First-principles data

crystal	space group	case	method	result	measured
GeSnSiN₄	Cm, No. 8	-	PBE	V/N 10.7 A^3/atom	-
TaWSe₄	P-3m1, No. 164	neutral V_Ta, supercell of 36 atoms	rev-vdW-DF2	DOS within ~0.4 eV of EF 0.361 states/eV per atom	-
Ba₃TiNb₂O₉	P-3m1, No. 164	-	SevenNet-l3i5 (machine-learned potential)	formation energy from the elements -2.88 eV atom⁻¹	-
Zr2Al	I4/mcm	(101) surface, 16.9 Å film	r²SCAN	WF 3.62 eV	-
ordered WGe₀.₇₅Si₁.₂₅	Pm, No. 6	neutral V_W (site 4 of 4), 24-atom supercell, referenced to the pure elements	SevenNet-0 (machine-learned potential)	formation energy 1.23 eV	-
PbSiAs₂	R3m, No. 160	free-standing 2D crystal, 1-layer	PBE+D3(BJ)	cleavage energy Ecl 0.26 J m-2	-
Pb₂MgMoO₆	I4/m, No. 87	-	r²SCAN+rVV10	highest Γ-point phonon frequency of the simulation cell 801.0 cm⁻¹	-
HfWTe₈	P422, No. 89	-	PET-OMat-S (machine-learned potential)	wavenumber of the lowest-lying optical phonon at the Brillouin zone centre (negative if imaginary) 63.85 cm⁻¹	-
SnGe₂N₄	P2₁/m, No. 11	-	HSE06@PBE	computed lowest direct bandgap 2.527 eV	-
CeNi₂GaAs	I4mm, No. 107	-	PBEsol	wavenumber of the lowest-lying optical phonon at the Brillouin zone centre (negative if imaginary) 41.14 cm⁻¹	-
Al₆P₃Sb₂As	C2, No. 5	-	PBE	lattice parameter a 12.93 Å; lattice constant b 5.770 Å; unit-cell edge length c 8.185 Å	-
MoSi₂	-	film with its surfaces parallel to the (001) planes, roughly 8 Å in thickness, outermost Si sites occupied by Al	PBEsol	WF 3.39 eV	-
ordered Mg₀.₅Zn₀.₅O	P4/mmm, No. 123	-	PBEsol	computed band gap 1.40 eV	Mg0.5Zn0.5O (alloy, P63mc): band gap 4.5 eV (film)
(11-20)-oriented VMoN₂ surface	P6₃/mmc, No. 194	6.9 Å slab	MACE-MPA-0 (machine-learned potential)	surface energy σ 1.90 J m-2	-
ordered Sb₂Te₀.₇₅Se₀.₅S₁.₇₅	Pm, No. 6	-	PET-MAD-S 1.6+D3(BJ) (machine-learned potential)	V/N 27.7 A^3/atom	-
HfGeSi₄N₈	I-4, No. 82	-	PET-MAD-S 1.6 (machine-learned potential)	V/N 10.7 A^3/atom	-